Simulation summary

Formula  Space group  System  Theory  Remark  Result  lab value
BaRhInSn  R3m  -  SCAN  doubtful: it includes the strain energy of another functional's geometry  formation energy -0.57 eV atom⁻¹  -
Cs2Sr2PAs  P4mm  -  PBEsol  -  harmonic mean of the directional hole effective masses 0.925 m₀; shear modulus (VRH average) 8.62 GPa; polycrystalline Young's modulus (Hill) 22.58 GPa; second-order elastic constant C11 37.89 GPa; second-order elastic constant C12 6.10 GPa  -
L21 FeCo2In  -  -  HSE06  -  softest optical mode frequency at q = 0 (negative if unstable) 178.8 cm⁻¹  -
PbSn4Te5  C2/m  -  PET-MAD-S 1.6 (machine-learned potential)  -  shear modulus (VRH average) 20.58 GPa; polycrystalline Young's modulus (Hill) 52.32 GPa; Poisson's ratio (Voigt–Reuss–Hill average) 0.271; longitudinal acoustic velocity (polycrystalline average) 3.147 km s⁻¹; transverse sound velocity vt of the polycrystalline aggregate 1.763 km s⁻¹; Debye temperature from elastic constants 181.9 K  -
Ti4S7Te  R3m  -  optB88-vdW  doubtful: it includes the strain energy of another functional's geometry  formation energy -1.40 eV atom⁻¹  -
rock-salt gallium monoarsenide  Fm-3m  -  PET-OMAD-S (machine-learned potential)  -  V/N 18.7 Å^3/atom  GaAs (F-43m): volume 22.59 Å³/atom (diffraction)
Te2As2S  R-3m  -  rVV10  -  second-order elastic constant C33 42.51 GPa; second-order elastic constant C44 17.36 GPa; Poisson's ratio (Voigt–Reuss–Hill average) 0.251  -
SiO2  C2  -2.4% biaxial strain in the (010) plane, other dimensions held  HISS  without LO-TO splitting  top zone-centre optical mode 1272 cm⁻¹  unstrained SiO2 (P42/mnm): highest zone-centre phonon 966.2 cm⁻¹ (Raman)
Ca2SnTe3  P-3m1  -  PET-OMat-S (machine-learned potential)  without LO-TO splitting  top zone-centre optical mode 209 cm⁻¹  -
HfH2Se2  C2/m  -  HSEsol  -  computed band-gap energy 1.20 eV  -
barium monoferrite (BaFe2S4)  I4/m  -  MS-PBEl  -  highest spin magnetic moment among all atomic sites 3.286 μB  -
MgCd2Te3  Cmc21  -1.5% uniaxial strain along [001]  r2SCAN  -  softest optical mode frequency at q = 0 (negative if unstable) 30.35 cm⁻¹; average ε∞ 6.344; zero-frequency electronic refractive index (directional average) 2.519  -
In4P2AsSb  P3m1  -1% biaxial strain in the (0001) plane  GFN1-xTB (tight binding)  -  strain energy per atom 1.736 meV atom⁻¹; mean biaxial stress (tension positive) -0.978 GPa  -
molybdenum dinitride (MoN2)  P-6m2  -  r2SCAN  without LO-TO splitting  top zone-centre optical mode 1086 cm⁻¹  -
strontium thioaluminate (SrAl2S4)  I422  +1.6% biaxial strain parallel to (110)  QSGW  -  computed minimum direct band gap 5.955 eV  -
ZrPt2Ge3  Pm  -  r2SCAN  -  electronic DOS in a window of about ±0.2 eV centered on the Fermi energy 0.513 states/eV per atom; ħω_p (directional average) 3.299 eV; ⟨ρλ⟩ (orientational average) 19.51 10⁻¹⁶ Ω m²  -